First-principles data

compound; symmetry; case; theory; remark; theoretical band-gap energy [eV]; measured
chalcopyrite CuTlSe₂ (110) surface; -; 6.2 Å thick; r2SCAN meta-GGA; -; 0.36; -
TeSe₃; No. 229; -; PBE+D3; -; 0.00; -
Al₂Cu (001) surface; No. 12; 4.5 Å thick; GGA-PBE; -; 0.00; bulk Al2Cu (Al2Cu type, I4/mcm): band gap = 0 eV (a metal, no gap)
RuNiGe₂ (010) surface; No. 31; 11.3 Å thick; GGA-PBE; -; 0.00; -
HfZr₅Au₂Ag (100) surface; No. 42; 6.9 Å thick; DFT-LDA; -; 0.00; -
InAlGa₂O₆; No. 146; -; HSE06 hybrid DFT; -; 4.09; -
Al₂GaP₂As (112̄0) surface; No. 156; 3.9 Å thick; PBE0@PBE; -; 3.47; -
Sb6SSe2Te6; Cm; sheet, 1 layer; PBE+D3(BJ); -; 0.87; -
In5GaSe6; Cm; sheet, 1 layer; HSE06@PBE; -; 2.25; -
HfO₂ (101) surface; No. 137; 11.7 Å thick; GGA-PBE; -; 4.21; bulk HfO2 (phase not stated): band gap = 5.8 eV (approximate)
monoclinic GaAlO₃ (100) surface; No. 12; 5.9 Å thick; HSE06@PBE; -; 5.00; GaAlO3 (alloy, R-3c): band gap = 6.45 eV (film, XPS energy-loss onset)
BN; F-43m; (110) surface, 3.8 Å film; PBE0@PBE; -; 2.64; bulk BN (zincblende, F-43m): band gap = 6.4 eV (300 K, indirect)
wurtzite GaP (112̄0) surface; No. 186; 7.7 Å thick; HSE06@PBE; -; 2.43; GaP (P63mc): band gap = 2.19 eV (nanostructure, film, 10 K, photoluminescence excitation)
SnSi₂ (100) surface; No. 119; H-capped slab of thickness 6.2 Å; DFT-LDA; -; 0.94; -
ZnPS3; C2/m; -; GLLB-SC; -; 3.50; band gap = 3.5 eV
L10 FeNi; No. 123; -; rev-vdW-DF2; -; 0.00; -
AlTaO₄ (001) surface; No. 13; 4.9 Å thick; DFT-LDA; -; 2.64; -
Al2NP; P3m1; (11-20) surface, 3.5 Å film; HSE06 hybrid DFT; -; 3.58; -
WMoGe₂Si₂ (100) surface; No. 12; 16.2 Å thick; BLYP; -; 0.00; -
InAl₃As₄ (010) surface; No. 8; 8.2 Å thick; GGA-PBEsol; -; 1.55; -
TaB; Fm-3m; (001) surface, 9.2 Å film; GGA-PBE; -; 0.00; bulk TaB (Cmcm): band gap = 0 eV (a metal, no gap)
TiGeO4; Pmn21; (100) surface, 5.8 Å film; HSEsol; -; 4.59; -
LiLu₂Pt; No. 225; -; GGA-PBEsol; -; 0.00; -
AgCu₂Sn (001) surface; No. 63; 11.0 Å thick; GGA-PBEsol; -; 0.00; -
SnS (010) surface; No. 62; 6.0 Å thick; GGA-PBEsol; -; 0.68; bulk SnS (orthorhombic, Pnma): band gap = 1.09 eV (300 K)
GaAl₂AsSb₂; No. 156; -; GGA-PBEsol; doubtful: the gap is so narrow that the bands may be crossed or inverted; 0.05; -
SrCaTi₂O₆; No. 225; -; B3LYP; -; 3.70; -
Li₃Bi; No. 71; -; BLYP; -; 0.58; Li3Bi (Fm-3m): band gap = 0.7 eV (thermal gap)
In₃Ga₂P₃As₂ (112̄0) surface; No. 160; 6.1 Å thick; DFT-LDA; -; 0.39; -
akimotoite (MgSiO₃); -; -; HSE06@PBE; -; 8.43; MgSiO3 (enstatite, Pbca): band gap = 8.8 eV (300 K, normal-incidence specular reflectance)
InAlS₃ (101̄0) surface; No. 194; 13.5 Å thick; DFT-LDA; -; 0.76; -
BaLi2GeS4; I-42m; (100) surface, 16.7 Å film; HSE06@PBE; -; 3.23; bulk BaLi2GeS4 (I-42m): band gap = 3.66 eV (powder)